Pb₂GeSe₃ (P3m1), P3m1 order with 33% unlike pairs by DFT-PBEsol (remark: doubtful: the cells may differ in a second way, such as a distortion that only some of them made, so their differences needn't come from the stated change) -> E − E(P3̄m1 order, 33% unlike pairs) 0.094 meV atom⁻¹
NbW (P4/nmm) by MACE-MPA-0 (machine-learned potential) -> E_form -0.02 eV/atom
TaNb3C2N2 (R-3m), +1.6% biaxial strain in the (0001) plane by DFT-PBE -> unit-cell edge length a 3.199 Å, c-axis lattice parameter 30.39 Å, density ρ 9.464 g/cm³, mean nearest-neighbour distance 2.231 Å, shortest N–neighbor distance in the first coordination shell 2.219 Å, largest N–ligand distance in the first coordination shell 2.258 Å
Y₂GeHfO₇ (Cm) by DFT-r2SCAN -> Voigt–Reuss–Hill shear modulus 41.44 GPa, Young's modulus E in the Hill approximation 111.1 GPa, νH 0.340, longitudinal wave velocity of the polycrystalline aggregate 5.621 km s⁻¹, polycrystalline transverse sound velocity 2.767 km s⁻¹
NaCuTe (P4/nmm) by PET-OMat-S (machine-learned potential) -> volume per atom 22.9 Å3/atom [expt.: volume = 22.73 Å³/atom (diffraction)]
SnZrSe₃ (R3m) by DFT-r2SCAN -> volume per atom 30.3 Å3/atom
CsF (Fm3̄m), on the lattice of TlF by r2SCAN+rVV10 -> computed smallest valence-to-conduction band gap at the same k-point 5.554 eV
Nd₂FeO₄ (I4/mmm) by DFT-r2SCAN -> net spin moment 1.45 Bohr magnetons per atom
ZrTiGe₂Si₂ (P2), -1% biaxial strain in the (001) plane by DFT (LDA) -> computed band-gap energy 0.00 eV
rock-salt PbTe (Fm3̄m) by DFT-PBE (remark: without LO-TO splitting) -> highest optical phonon frequency at Γ 25 cm^-1 [expt.: highest zone-centre phonon = 18 cm⁻¹ (rock salt, 5 K, optical spectroscopy)]
CsCoMo2O8 (P-1) by DFT-r2SCAN -> largest atomic spin magnetic moment 3.090 μB
Ni₃Ag (Cmmm) by MACE-MPA-0 (machine-learned potential) -> softest optical mode frequency at q = 0 (negative if unstable) 64.80 cm^-1